hexagonal Ni1 Te1 (P63/mmc, no. 194), on the lattice of PdTe | PET-OMat-S (machine-learned potential) (remark: without LO-TO splitting) | highest-frequency Γ mode without LO–TO splitting 99 1/cm
tetragonal Ge2 Ta1 Ti1 (P4/mmm, no. 123) | PBEsol (remark: without LO-TO splitting) | highest-frequency Γ mode without LO–TO splitting 257 1/cm
cuprite Cu2O, -0.5% biaxial strain in the (001) plane | PBEsol (remark: without LO-TO splitting) | highest-frequency Γ mode without LO–TO splitting 659 1/cm [observed: unstrained Cu2O (cuprite, Pn-3m): highest zone-centre phonon = 605 cm⁻¹ (single crystal, infrared reflectance with Kramers-Kronig transformation)]
hcp Mg, +3% biaxial strain in the (10-10) plane | PBEsol (remark: doubtful; without LO-TO splitting) | highest-frequency Γ mode without LO–TO splitting 228 1/cm [observed: unstrained Mg (hcp, P63/mmc): highest zone-centre phonon = 7.23 THz, or 241 cm⁻¹ (290 K, Γ3+ mode, from force-constant fit to measured phonon data)]
rhombohedral BaTiO3 (R3m, no. 160), -3% uniaxial strain along [0001] | PBEsol (remark: without LO-TO splitting) | highest-frequency Γ mode without LO–TO splitting 492 1/cm [observed: unstrained BaTiO3 (R3m): highest zone-centre phonon = 522 cm⁻¹ (single crystal, Raman scattering)]
rock-salt AgBr (Fm-3m) | PBEsol (remark: without LO-TO splitting) | highest-frequency Γ mode without LO–TO splitting 87 1/cm [observed: highest zone-centre phonon = 79 cm⁻¹ (290 K, far-infrared reflection)]
zincblende CdTe (F-43m, no. 216), at 3 GPa | PBE (remark: without LO-TO splitting) | highest-frequency Γ mode without LO–TO splitting 149 1/cm [observed: CdTe (F-43m) at ambient pressure: highest zone-centre phonon = 141 cm⁻¹ (Raman scattering)]
rhombohedral C2 Mo1 Ta1 W1 (R3m, no. 160) | r2SCAN (remark: without LO-TO splitting) | highest-frequency Γ mode without LO–TO splitting 646 1/cm
rock-salt TaC (Fm-3m), +0.8% biaxial strain in the (001) plane | r2SCAN (remark: without LO-TO splitting) | highest-frequency Γ mode without LO–TO splitting 554 1/cm
rhombohedral Li5 Zr2 (R-3m, no. 166) | PBEsol (remark: without LO-TO splitting) | highest-frequency Γ mode without LO–TO splitting 407 1/cm
trigonal C1 Ta1 Ti1 (P3m1, no. 156) | PBEsol (remark: without LO-TO splitting) | highest-frequency Γ mode without LO–TO splitting 645 1/cm
rock-salt YS (Fm-3m), at 1.5 GPa | PET-OMAD-S (machine-learned potential) (remark: without LO-TO splitting) | highest-frequency Γ mode without LO–TO splitting 303 1/cm